Calculations on trigonal MoCoNi (P3m1) with PBEsol yield a volume of 12 Å³ per atom. With PBE, we obtain for rhodium metal (Rh) a volume of 14 Å³ per atom. Measurements on it find a volume of 13.75 Å³/atom (diffraction). Calculations on monoclinic Al5BN3As3 (Cm) (3 GPa) with PET-OMAD-S (machine-learned potential) yield a volume of 14 Å³ per atom. With r2SCAN+D3(BJ)-ATM, we obtain for Hg2SSe (P-4m2) a volume of 27 Å³ per atom. Calculations on monoclinic indium (In) (C2/m) with PBEsol yield a volume of 26 Å³ per atom. Measurements on In (I4/mmm) find a volume of 26.02 Å³/atom (diffraction). With PET-OMAD-S (machine-learned potential), we obtain for cubic TlO4Cl (F-43m) ((001) in-plane biaxial strain of +3%) a volume of 19 Å³ per atom. Experimentally, unstrained TlO4Cl (F-43m) has a volume of 18.36 Å³/atom (diffraction). Calculations on rhombohedral ordered InP0.5Sb0.5 (R-3m) ((0001) in-plane biaxial strain of +1%) with PBEsol yield a volume of 24 Å³ per atom. Calculations on trigonal Ga3NAs2 (P3m1) with PET-OMat-S (machine-learned potential) yield a volume of 20 Å³ per atom. Calculations on Ru2Ir5Co5 (P3m1) with r2SCAN (remark: doubtful) yield a volume of 13 Å³ per atom. Calculations on galena (lead(II) sulfide) (Fm-3m) with SCAN yield a volume of 26 Å³ per atom. In the lab, it shows a volume of 25.86 Å³/atom (120 K, diffraction). With r2SCAN, we obtain for trigonal Ti3Nb3Al2C4 (P3m1) a volume of 13 Å³ per atom. With PBEsol, we obtain for triclinic Li2ZnSnH8 (P-1) (5 GPa) a volume of 8 Å³ per atom. With vdW-DF-cx, we obtain for Cu2AsF (P-4m2) a volume of 15 Å³ per atom. With vdW-DF-cx, we obtain for CsCl-type LuHg (Pm-3m) a volume of 22 Å³ per atom. In experiments on LuHg (Pm-3m), the volume is 23.46 Å³/atom (diffraction). Calculations on trigonal SrSnCO (P3m1) with MACE-MPA-0 (machine-learned potential) yield a volume of 19 Å³ per atom. Calculations on hexagonal ordered W0.5Mo0.5Te2 (P-6m2) with rev-vdW-DF2 yield a volume of 25 Å³ per atom.